{"compound": "hexagonal BiClTe", "space_group": "#186", "system": "on the r2SCAN+rVV10 structure", "measured": "band gap = 0.7 eV (polar hexagonal layered, optical spectroscopy)", "method": "QSGW with the vertex", "computed band gap [eV]": 2.12}
{"compound": "B1 NY", "measured": "formation enthalpy = -1.55 eV/atom (fcc, 298 K)", "method": "DFT (r2SCAN)", "energy of formation [eV per atom]": -1.96}
{"compound": "tetragonal Ge₂Na₂Se₆Zn", "space_group": "#140", "method": "hybrid DFT (HSE06)", "energy of formation [eV per atom]": -0.72}
{"compound": "tetragonal AgZr₂", "space_group": "#139", "method": "optB88-vdW", "energy of formation [eV per atom]": -0.13}
{"compound": "tetragonal Na3SbS4", "space_group": "P-421c", "measured": "volume = 23.39 Å³/atom (diffraction)", "method": "optB86b-vdW", "volume [Å³ per atom]": 22.9}
{"compound": "monoclinic B₃Cd₄O₁₀Y", "space_group": "#8", "measured": "volume = 11.94 Å³/atom (293 K, diffraction)", "method": "DFT (PBE)", "volume [Å³ per atom]": 12.3}
{"compound": "CsNbB2O6", "space_group": "Pmn21", "system": "on the r2SCAN structure", "method": "DD-RSH-CAM with spin-orbit coupling", "computed band gap [eV]": 6.81}
{"compound": "monoclinic Cu2GeS3", "space_group": "Cc", "measured": "band gap = 1.59 eV (exciton photoluminescence)", "method": "revTPSS", "computed band gap [eV]": 0.19}
{"compound": "D022 Al₃V", "method": "HSE06+D3", "volume [Å³ per atom]": 13.7}
{"compound": "calcite-type CMgO₃", "measured": "a = 4.633, c = 15.013 Å (magnesite, single crystal, natural crystal)", "method": "vdW-DF-cx", "lattice constant a [Å]": 4.664, "lattice constant c [Å]": 14.967}
{"compound": "trirutile O₆Ta₂Zn", "measured": "O6Ta2Zn (Pbcn): band gap = 4.36 eV", "method": "HSE06+D3", "computed least direct gap [eV]": 4.59}
{"compound": "Heusler Mn2VGa", "space_group": "Fm-3m", "measured": "volume = 14.15 Å³/atom (diffraction)", "method": "HSE06+D3", "volume [Å³ per atom]": 14.2}
{"compound": "layered LiCoO2", "space_group": "R-3m", "system": "on the r2SCAN+U structure", "method": "DD-r2SCANH", "computed band gap [eV]": 4.42}
{"compound": "cubic perovskite GeO₃Sr", "method": "HSE06+D3", "energy of formation [eV per atom]": -2.44}
{"compound": "t-Se", "measured": "refractive index = 2.78 (trigonal, in the basal plane, 300 K, from 9 to 23 um), size of the birefringence = 1.04 (trigonal)", "method": "DFT (r2SCAN)", "remark": "of the electrons alone, at long wavelengths", "refractive index": 2.86, "birefringence": 0.769}
{"compound": "cubic S₄TaTl₃", "space_group": "#217", "system": "on the r2SCAN+rVV10 structure", "measured": "band gap = 2.6 eV", "method": "HISS", "computed least direct gap [eV]": 3.48}